1. DyNiSb [F$\bar{4}$3m, no. 216]: HSE06+D3 lattice constant a 6.191 Å; vs experiment: a = 6.308 Å (diffraction)
2. orthorhombic PdSe2 [Pbca], on the r2SCAN structure: B3LYP (remark: it relaxed far from the starting structure) calculated minimum direct band gap 1.95 eV
3. rocksalt silver chloride [Fm$\bar{3}$m, no. 225]: r²SCAN+D3 ΔH$_{f}$ -0.7 eV atom⁻¹; vs experiment: formation enthalpy -127 kJ/mol (cubic, 298 K)
4. NbF5 [C2/m]: HSE06 (remark: it relaxed far from the starting structure) ΔH$_{f}$ -3.2 eV atom⁻¹; vs experiment: formation enthalpy -1814 kJ/mol, or -3.133 eV/atom (MoF5 type)
5. potassium tetraborate [P$\bar{1}$, no. 2]: B3LYP ΔH$_{f}$ -2.6 eV atom⁻¹; vs experiment: K2B4O7 (phase not stated): formation enthalpy -796.9 kcal/mol (polycrystal, 298 K, solution calorimetry)
6. cubic perovskite strontium germanate: HSEsol ε$_{∞}$ 3.95
7. antifluorite Rb2O [Fm-3m]: revPBE+D3 lattice constant a 6.818 Å; vs experiment: a = 6.76 Å (anti-fluorite, 298 K)
8. Cs2W3O9(TeO3) [P63]: r²SCAN+rVV10 E$_{coh}$ 5.75 eV atom⁻¹
9. β-Bi$_{2}$Mo$_{2}$O$_{9}$: r²SCAN+rVV10 E$_{coh}$ 5.18 eV atom⁻¹
10. rocksalt samarium monosulfide, 4f in valence: revPBE Sm spin moment 5.67 μ_B
11. CuN3 [I41/a], on the r2SCAN+D4 structure: r2SCAN ε$_{∞}$ 6.31
12. K$_{2}$AgVS$_{4}$ [Fddd, no. 70]: rev-vdW-DF2 cell volume per atom 25 Å^3/atom; vs experiment: volume 26.18 Å³/atom (diffraction)
13. gamma-germanium nitride [Fd$\bar{3}$m, no. 227]: r²SCAN, at 300 K with vibrations cell volume per atom 10 Å^3/atom
14. scheelite-type strontium molybdate: PBE+U lattice constant a 5.468 Å, cell length c 12.171 Å; vs experiment: a = 5.403, c = 12.041 Å (powder XRD)
15. chalcopyrite silver indium selenide: r²SCANh cell volume per atom 28 Å^3/atom; vs experiment: volume 27.27 Å³/atom (diffraction)
16. manganese metasilicate clinopyroxene: r²SCANh, Reuss's bound, as under hydrostatic pressure bulk modulus K 67 GPa; vs experiment: bulk modulus 102 GPa (clinopyroxene P21/c)
17. CsLu$_{7}$Se$_{11}$ [Cmce, no. 64]: HSE06 ΔH$_{f}$ -2.0 eV atom⁻¹
18. spinel CdCr2Se4 [Fd-3m]: AM05 net magnetic moment μ 0.9 μB per atom; vs experiment: saturation moment per atom 0.771 μB (spinel, 4 K)
19. kagome-staircase nickel orthovanadate: PBE+U net magnetic moment μ 0.2 μB per atom
20. gamma-Ag2WO4 [Fd-3m]: HSE06+D3 (remark: D3 may have made this false) ΔH$_{f}$ -1.2 eV atom⁻¹; vs experiment: Ag2WO4 (phase not stated): formation enthalpy -221.2 kcal/mol, or -1.37 eV/atom (298 K)
21. Li$_{2}$PbGeS$_{4}$ [I$\bar{4}$2m, no. 121]: B3LYP cell volume per atom 22 Å^3/atom
22. NaAlGe [P4/nmm]: HSE06 Debye temperature (Θ$_{D}$) 322 K
23. honeycomb sodium iridate: r²SCAN+rVV10 ΔH$_{f}$ -1.4 eV atom⁻¹
24. K$_{4}$Si$_{23}$ clathrate: PBEsol lattice constant a 10.261 Å; vs experiment: a = 10.275 Å (clathrate I)
25. tetragonal strontium carbide [I4/mmm, no. 139]: revTPSS cell volume per atom 19 Å^3/atom; vs experiment: volume 19.09 Å³/atom (diffraction)
26. CaMg2 [P63/mmc]: PBE+D3 lattice constant a 6.136 Å, cell length c 9.922 Å; vs experiment: a = 6.225, c = 10.18 Å (hexagonal, X-ray diffraction)
27. calcite calcium carbonate: revTPSS, Reuss's bound, as under hydrostatic pressure bulk modulus K 72 GPa; vs experiment: bulk modulus 76.1 GPa (Brillouin spectroscopy)
28. rocksalt rubidium iodide: PBE cell volume per atom 52 Å^3/atom; vs experiment: volume 49.21 Å³/atom (diffraction)
29. rhodium silicide [P2$_{1}$/c, no. 14]: revPBE ΔH$_{f}$ -0.8 eV atom⁻¹; vs experiment: RhSi (P213): formation enthalpy -122.17 kJ/mol
30. osbornite (titanium nitride): HSE06+D3 (remark: the same as its TO mode, since it is a metal in this method) wavenumber of the LO mode at the zone centre 588 cm-1
31. BiCu3O2(SeO3)2Cl [Pmmn]: r2SCAN ΔH$_{f}$ -0.9 eV atom⁻¹
32. Na2Ga2GeS6 [Fdd2]: revPBE cell volume per atom 26 Å^3/atom; vs experiment: volume 23.31 Å³/atom (293 K, diffraction)